Calculated properties

GaAlO<sub>3</sub> (#8); HSE06@PBE; theoretical lowest direct bandgap 5.130 eV; vs expt.: GaAlO3 (alloy, R-3c): band gap 6.45 eV (film, XPS energy-loss onset)
K<sub>2</sub>BiNbO<sub>6</sub> (#225), in the unit cell of K<sub>2</sub>TaNbO<sub>6</sub>; HSE06@PBE; theoretical lowest direct bandgap 3.011 eV
MgInAlO<sub>4</sub> (#160), ε<sub>biax</sub> = -0.8% in the (0001) plane; WC; theoretical lowest direct bandgap 2.804 eV
GeO2 (C2/c); PBE0; theoretical lowest direct bandgap 6.355 eV; vs expt.: GeO2 (rutile, P42/mnm): band gap 4.68 eV
ordered AlP<sub>0.25</sub>As<sub>0.5</sub>Sb<sub>0.25</sub> (#38); r2SCAN+D3(BJ)-ATM; theoretical lowest direct bandgap 1.051 eV
K<sub>3</sub>Cu<sub>3</sub>As<sub>2</sub> (#166), ε<sub>biax</sub> = -1.5% in the (0001) plane; HSEsol; theoretical lowest direct bandgap 2.050 eV
ordered Ge<sub>0.25</sub>Si<sub>0.75</sub>O<sub>2</sub> (#12); GW (G0W0@PBE); theoretical lowest direct bandgap 6.151 eV
sphalerite (zinc sulphide); HSE06@PBE; theoretical lowest direct bandgap 3.390 eV; vs expt.: band gap 3.6 eV (sphalerite)